Calculated properties

Compound; Symmetry; System; Method; Result; lab value
D022 NbAl3; I4/mmm; Na substituting for Al (site 2 of 2), 3.7% Na; DFT (r2SCAN); "lattice constant a 3.839 Å; lattice constant c 8.682 Å; mean distance from the doped site to its 12 nearest neighbours 2.869 Å; change in volume per atom 1.460 %"; -
TaVC2; P3, no. 143; Nb replacing Ta (site 3 of 3), on 1 of 9 sublattice sites; DFT (r2SCAN); "lattice constant a 5.181 Å; lattice constant c 5.808 Å; mean distance from the doped site to its 6 nearest neighbours 2.252 Å; change in volume per atom 0.047 %"; -
Al3AgTi2; C2/m, no. 12; Cu replacing Ag, on 1 of 6 sublattice sites; DFT (r2SCAN); "lattice constant a 3.941 Å; lattice constant b 12.37 Å; lattice constant c 3.909 Å; mean distance from the doped site to its 12 nearest neighbours 2.788 Å; change in volume per atom -1.025 %"; -
wurtzite MgSe; -; -; DFT (r2SCAN); "lattice constant a 4.216 Å; lattice constant c 6.806 Å"; a = 4.145, c = 6.723 Å (hexagonal)
Mg2CdZn2O5; C2; -; DFT (r2SCAN); "lattice constant a 10.38 Å; lattice constant b 4.666 Å; lattice constant c 7.339 Å"; -
SnGe5Se3Te3; Cm; As substituting for Se (next to 6 Ge), 1 in 9; DFT (r2SCAN); "lattice constant a 14.67 Å; lattice constant b 4.057 Å; lattice constant c 12.09 Å; mean distance from the doped site to its 6 nearest neighbours 2.821 Å; change in volume per atom -2.184 %"; -
GaNb2C MAX phase; P63/mmc, no. 194; Pb replacing Nb, on 1 of 16 sublattice sites; DFT (r2SCAN); "lattice constant a 3.148 Å; lattice constant c 13.80 Å; mean distance from the doped site to its 3 nearest neighbours 2.694 Å; change in volume per atom 2.493 %"; -
MoHfCN; P31m, no. 157; In replacing Mo (3-fold site), on 1 of 9 sublattice sites; DFT (r2SCAN); "lattice constant a 5.318 Å; lattice constant c 5.908 Å; mean distance from the doped site to its 3 nearest neighbours 2.199 Å; change in volume per atom 1.142 %"; -
Cu3AuPd4; P4/mmm, no. 123; -; DFT (PBEsol); "lattice constant a 3.857 Å; lattice constant c 7.384 Å"; -
InCuTe2; Pmn21, no. 31; -; DFT (r2SCAN); "lattice constant a 4.423 Å; lattice constant b 8.860 Å; lattice constant c 6.216 Å; density 5.911 g/cm³; mean distance to the nearest neighbour 2.633 Å; mean distance from Cu to its 4 nearest neighbours 2.592 Å"; InCuTe2 (chalcopyrite, I-42d): density = 6.1 g/cm³
BiYLa; P4/nmm, no. 129; -; DFT (r2SCAN); "lattice constant a 4.677 Å; lattice constant c 8.991 Å; density 7.376 g/cm³; mean distance to the nearest neighbour 3.350 Å; shortest distance between two atoms 3.307 Å"; -
Ba4TiRu3O12; R-3m; -; DFT (r2SCAN); "lattice constant a 5.732 Å; lattice constant c 28.39 Å"; -
Sn3S2Se4; C2/m, no. 12; -; r²SCAN+D3(BJ); "lattice constant a 14.01 Å; lattice constant b 3.774 Å; lattice constant c 8.942 Å; density 5.364 g/cm³; mean distance to the nearest neighbour 2.628 Å; β of the conventional cell 105.4 °"; -
Sc4In3N7; R3; Lu substituting for Sc (site 1 of 2), 6.25% Lu; hybrid DFT (HSE06); "lattice constant a 8.542 Å; lattice constant c 7.912 Å; mean distance from the doped site to its 6 nearest neighbours 2.311 Å; change in volume per atom 0.678 %"; -
Zr5Te4; I4/m; Co substituting for Zr (12-fold site), 1 in 15; DFT (r2SCAN); "lattice constant a 10.78 Å; lattice constant c 3.874 Å; mean distance from the doped site to its 12 nearest neighbours 3.091 Å; change in volume per atom -1.625 %"; -
MgC2; P42/mnm, no. 136; Ag replacing Mg, on 1 of 16 sublattice sites; DFT (r2SCAN); "lattice constant a 3.936 Å; lattice constant c 4.949 Å; mean distance from the doped site to its 2 nearest neighbours 2.102 Å; change in volume per atom 0.257 %"; -
W3P; C2, no. 5; S replacing P, on 1 of 8 sublattice sites; DFT (r2SCAN); "lattice constant a 11.00 Å; lattice constant b 9.786 Å; lattice constant c 4.827 Å; mean distance from the doped site to its 8 nearest neighbours 2.474 Å; change in volume per atom -0.071 %"; -
HgCd4S4Te; Cm, no. 8; -; hybrid DFT (HSE06); "lattice constant a 14.11 Å; lattice constant b 4.269 Å; lattice constant c 10.43 Å; density 5.518 g/cm³; mean distance to the nearest neighbour 2.579 Å; β of the conventional cell 119.8 °"; -
Zn3Hg3S4Se2; Pmm2, no. 25; As replacing S (site 1 of 4), on 1 of 8 sublattice sites; DFT (r2SCAN); "lattice constant a 4.005 Å; lattice constant b 4.049 Å; lattice constant c 17.65 Å; mean distance from the doped site to its 4 nearest neighbours 2.409 Å; change in volume per atom 0.944 %"; -
AlZnZr2; -; (100)-cut slab, approximately 11 Å in thickness, {110}-oriented with respect to the parent tetragonal axes; DFT (PBEsol); "lattice constant a 4.270 Å; lattice constant b 8.015 Å; mean distance to the nearest neighbour 2.885 Å; height between the outermost atoms 8.553 Å"; -
Ga3Nb5; I4/mcm, no. 140; -; DFT (r2SCAN); "lattice constant a 10.31 Å; lattice constant c 5.062 Å; density 8.313 g/cm³; mean distance to the nearest neighbour 2.673 Å; shortest distance between two atoms 2.531 Å"; a = 10.301, c = 5.06 Å (diffraction structure refinement)
InNaGe; F-43m, no. 216; Cd replacing Na, on 1 of 8 sublattice sites; DFT (r2SCAN); "lattice constant a 6.632 Å; mean distance from the doped site to its 4 nearest neighbours 2.803 Å; change in volume per atom 1.425 %"; -
Ni4Pt3Co2; C2/m, no. 12; -; DFT (r2SCAN); "lattice constant a 11.02 Å; lattice constant b 3.595 Å; lattice constant c 5.897 Å; density 14.01 g/cm³; mean distance to the nearest neighbour 2.520 Å; β of the conventional cell 107.9 °"; -
ZnCd3S2Te2; Pmm2, no. 25; -; DFT (r2SCAN); "lattice constant a 4.298 Å; lattice constant b 4.351 Å; lattice constant c 12.13 Å"; -